Calculated properties

TiPd, film, in (100) orientation,, ≈11 Å thick, Pd → Ni substitution at the outermost Pd sites by r2SCAN meta-GGA => work function 4.01 eV
K2CdSiTe4 (100) (space group I-42m), 12.7 Å slab by HSE06 hybrid DFT => calculated smallest direct gap 2.228 eV
La2Au7Al3 (space group P2/m), lead substitutional on aluminum (next to 2 Al and 6 Au), 1 of 6 replaced by GGA-PBEsol => substitution energy 1.01 eV
SrY2O4 (space group I41/amd), Na substituting for Sr, 1 in 4 by SCAN+rVV10 => calculated widest gap near the Fermi level 4.335 eV, calculated gap between filled and empty levels 0.000 eV; vs experiment: undoped SrY2O4 (Pnma): band gap 6.1 eV (vacuum-ultraviolet reflectance)